Task: estimate the rev-vdW-DF2 result for SrMgPF (P4/nmm).
Answer: effective mass of electrons 0.44 m0

Task: estimate the DD-r2SCANH result for CaLa$_{2}$GeO$_{6}$ (R-3).
Answer: computed lowest direct band-gap energy E$_{dir}$ 7.377 eV

Q: What does r2SCAN meta-GGA give for BeMnS$_{2}$ (I-42d) (pressure: 1.5 GPa)?
A: The average volume per atom is 17 Å³ per atom.

Q: What does r2SCAN+rVV10 give for Sr$_{2}$Pb$_{4}$O$_{4}$BrCl$_{3}$ (P1)?
A: The average volume per atom is 24 Å³ per atom.

Task: estimate the DFT (PBEsol) result for AgAu$_{2}$Pb (Cmc2$_{1}$).
Answer: Hill shear modulus 13.87 GPa, Young's modulus E in the Hill approximation 39.56 GPa, polycrystalline Poisson's ratio ν (Hill average) 0.426, longitudinal wave velocity of the polycrystalline aggregate 2.708 km s⁻¹, transverse elastic wave velocity in the polycrystal 0.971 km s⁻¹ and θ$_{D}$ from elastic constants 121.0 K

Q: What does HSEsol give for TiFe$_{6}$Ge$_{4}$Si$_{2}$ (P6/mmm)?
A: The net magnetization is 0.0 μB per atom.

Q: What does PET-OMat-S (machine-learned potential) give for Ag$_{2}$Cu$_{2}$TiS$_{4}$ (I-42m)?
A: The Hill shear modulus is 24.47 GPa, the Young's modulus E in the Hill approximation is 64.55 GPa, the stiffness matrix element C11 is 95.62 GPa, the stiffness matrix element C12 is 36.72 GPa, the stiffness matrix element C13 is 45.45 GPa and the stiffness matrix element C33 is 88.54 GPa.

Q: What does DFT (PBEsol) give for CoPtPdCu (F-43m)?
A: The lowest ω$_{opt}$(Γ) (< 0 if imaginary) is 135.6 1/cm.

Task: estimate the r2SCAN+D3(BJ) result for C2H5N11O2 (P-1) (at 3 GPa).
Answer: average volume per atom 9 Å³ per atom
Experimentally, C2H5N11O2 (P-1) at ambient pressure has a volume of 10.44 Å³/atom (153 K, diffraction).

Q: What does PET-OMat-S (machine-learned potential) give for FeAg3 (Pm-3m) (remark: not the ground state)?
A: The longitudinal wave velocity of the polycrystalline aggregate is 3.556 km s⁻¹, the transverse elastic wave velocity in the polycrystal is 1.285 km s⁻¹ and the θ$_{D}$ from elastic constants is 169.9 K.

Task: estimate the rev-vdW-DF2 result for CaS$_{2}$C$_{2}$O$_{6}$H$_{6}$ (R-3) (fixed CaS$_{2}$C$_{2}$O$_{6}$F$_{6}$ cell).
Answer: mean nearest-neighbour distance 1.346 Å and average first-shell bond length around the H site 1.099 Å

Q: What does HISS give for MgHgSi$_{2}$P$_{4}$ (I-4)?
A: The effective mass of electrons is 0.46 m0.